{"compound": "zincblende zinc sulfide", "method": "QSGW", "calculated energy gap [eV]": 4.3, "measured": "band gap = 3.54 eV (zincblende, 300 K, direct)"}
{"compound": "BiSb3S6(001)", "space_group": "P21/m", "method": "r²SCAN+rVV10", "E_surf [J m-2]": 0.3}
{"compound": "CuInSiS4", "space_group": "I-4", "method": "r²SCAN+rVV10", "mean atomic volume [Å3/atom]": 21}
{"compound": "ThPd2Zn9(110)", "space_group": "I41/amd", "system": "slab: large", "method": "RPBE", "RPBE adsorption energy of H [eV]": -0.216}
{"compound": "ordered Hg0.4Cd0.6Se0.2S0.8(001)", "space_group": "I-4m2", "method": "r2SCAN", "remark": "may be polar", "E_surf [J m-2]": 1.2}
{"compound": "Cu2ZnIn2S5", "space_group": "Cm", "method": "r²SCAN+rVV10", "mass density [g cm⁻³]": 4.69, "E_compound − E_competing phases [meV per atom]": 12, "E_coh [eV/atom]": 3.75}
{"compound": "ordered BeHg0.125Cd0.875Ge2P4(110)", "space_group": "I-4", "method": "r2SCAN", "E_surf [J m-2]": 0.8}
{"compound": "bismutocolumbite (bismuth niobate)", "system": "(010)-oriented surface", "method": "r2SCAN", "IP [eV]": 5.6}
{"compound": "CaMg7V8O16", "space_group": "P-1", "method": "HSE06", "mean atomic volume [Å3/atom]": 10}
{"compound": "ZrVW", "space_group": "Imma", "method": "r²SCAN+rVV10", "B0 [GPa]": 183}
{"compound": "Cu2MgGeSe4", "space_group": "I-42m", "system": "(102) surface", "method": "r²SCAN+rVV10", "ionization energy (IE) calculated with a semilocal XC functional [eV]": 5.25, "CBM depth below vacuum (semi-local functional) [eV]": 4.76}
{"compound": "HoPtGe", "space_group": "Pnma", "method": "r2SCAN", "formation energy [eV/atom]": -1.2}
{"compound": "Ga2SiTe", "space_group": "I-42d", "method": "r2SCAN", "B0 [GPa]": 57}
{"compound": "Hf2BeB3", "space_group": "Pmm2", "method": "r2SCAN", "G [GPa]": 217, "Young's modulus E [GPa]": 491}
{"compound": "ScNbO4 (scandium niobate)", "space_group": "C2/c", "method": "HSE06", "calculated energy gap [eV]": 4.9, "measured": "ScNbO4 (monoclinic wolframite-type, P2/c): band gap = 4.8 eV (powder, UV-vis diffuse reflectance)"}
{"compound": "TaW2B4(112)", "space_group": "Immm", "method": "r2SCAN", "r2SCAN E_ads(CO2, molecular) [eV]": -0.97}
{"compound": "Zn2VO4", "space_group": "Imma", "method": "r²SCAN+U", "mass density [g cm⁻³]": 5.52, "E_compound − E_competing phases [meV per atom]": 20, "measured": "Zn2VO4 (Fd-3m): density = 5200 kg/m³"}
{"compound": "TiSnS3", "space_group": "Pnma", "method": "the study of doping limits (r²SCAN, against HSE06's band edges)", "E_CBM − E_pin for n-type doping [eV]": -0.23, "p-type doping limit relative to the valence band maximum [eV]": 0.13, "doping limit (lesser of n-type and p-type) [eV]": -0.23}
{"compound": "SrNi7Ge12O32", "space_group": "Cm", "method": "r²SCAN+U", "mean atomic volume [Å3/atom]": 11}
{"compound": "aeschynite-type calcium metatantalate", "method": "HSE06 with spin-orbit coupling where it matters, at 300 K", "m*_DOS,e (HSE06) [mₑ]": 2.02}
{"compound": "Zr2SiAsTe2(001)", "space_group": "P-4m2", "method": "r²SCAN+rVV10", "E_surf [J m-2]": 0.2}
{"compound": "Bi2In4Te9", "space_group": "P21/m", "method": "a calculation of effective masses (r²SCAN on HSE06+D3's structure, without spin-orbit coupling)", "magnitude of the exchange splitting of the conduction band edge [eV]": 0.00, "CB to CB+1 separation ΔE at the CBM k-point [eV]": 0.43, "minimum splitting between the top two valence bands near the VBM [eV]": 0.01, "minimum eigenvalue of the hole effective-mass tensor [mₑ]": 0.62, "maximum eigenvalue of the hole effective-mass tensor [mₑ]": 1.18, "energy separation between the VBM and the opposite-spin valence band edge [eV]": 0.00}
{"compound": "YNi3P2", "space_group": "Pmmn", "method": "r2SCAN", "magnetic moment [μB/atom]": 0.0}
{"compound": "Zn2AuAlS4", "space_group": "I-42m", "method": "r2SCAN", "formation energy [eV/atom]": -0.9}